First-principles data

| Compound | Symmetry | System | Functional | Computed energy band gap [eV] | experimental value |
|---|---|---|---|---|---|
| Zr10AlGaSn6 | P-31m | - | r2SCAN | 0.00 | - |
| TiTaSi2 | Pmm2 | - | RPBE | 0.00 | - |
| CsRbSnBrI5 | Imm2 | - | HSE06 | 0.81 | - |
| wurtzite indium(III) phosphide | - | - | RPBE | 0.86 | InP (P63mc): band gap = 1.42 eV (nanostructure, 300 K, photoluminescence) |
| w-BN | P63mc | -0.8% uniaxial strain along [11-20] | GW (G0W0 from PBE) | 6.69 | unstrained BN (hexagonal, P63/mmc): band gap = 6.0 eV (direct) |
| NbMo5N6 | C2/m | +1.5% strain applied along the [001] axis | r2SCAN | 0.00 | - |
| PZT 50/50 | P4mm | - | PBEsol | 1.65 | - |
| GeSi3O8 | C2 | (001) plane strained biaxially by -2.25%, remaining dimensions unchanged | HSE06@PBE | 6.63 | - |
| WMoSe4 | Pmmn | -1.5% strain applied along the [001] axis | GFN1-xTB (tight binding) | 1.25 | Mo0.5W0.5Se2 (monolayer, P63/mmc): optical gap = 1.57 eV (monolayer, 300 K, photoluminescence) |
| rock-salt magnesium selenide | Fm-3m | - | GW (G0W0 from PBE) | 2.96 | MgSe (zinc blende, F-43m): band gap = 4.05 eV (300 K) |
| SnSSe | - | atomically thin sheet | r2SCAN | 1.18 | - |
| K3ClBr2 | P-6m2 | P-6m2-ordered, unlike-pair fraction 38% | HSE06@PBE | 5.59 | - |
| bismuth phosphide | F-43m | - | HSE06 | 0.00 | - |
| alpha-mercury(II) iodide | P42/nmc | -2.4% biaxial strain parallel to (001) | PBEsol0 | 2.65 | unstrained HgI2 (tetragonal, P42/nmc): band gap = 2.15 eV |
| GaBN2 | P-62m | P = 0.5 GPa | HSE06@PBE | 3.49 | - |
| CuPt-ordered Ga2PAs | R3m | - | PBE+D3 | 1.01 | Ga2PAs (alloy, F-43m): band gap = 2.0 eV (300 K) |
| hafnium titanate | P21 | - | HSEsol | 3.98 | HfTiO4 (orthorhombic, Pbcn): optical gap = 3.42 eV (nanostructure, nanocrystalline sputtered film, allowed indirect transition, optical transmission) |
| BiSbTe3 | - | atomically thin sheet, biaxial in-plane strain ε = +3% | HSE06 | 0.90 | - |
| Ga2NAs | P-4m2 | +3.38% shear strain between [100] and [001] | PBEsol | 0.00 | - |
| KRbGe2O3 | R-3m | - | MS2 | 1.49 | - |
| Sn3GeO8 | C2/m | - | PBE0@PBE | 3.40 | - |
| B2 TiZn | - | starting model isostructural with CsCl | r2SCAN | 0.00 | - |
| LuGaO3 | P63/mmc | +0.5% biaxial strain parallel to (0001) | LDA | 2.34 | - |
| RhBi | P63/mmc | on the lattice of PtBi | PBE | 0.00 | unstrained RhBi (B8_1, P63/mmc): band gap = 0 eV (a metal, no gap) |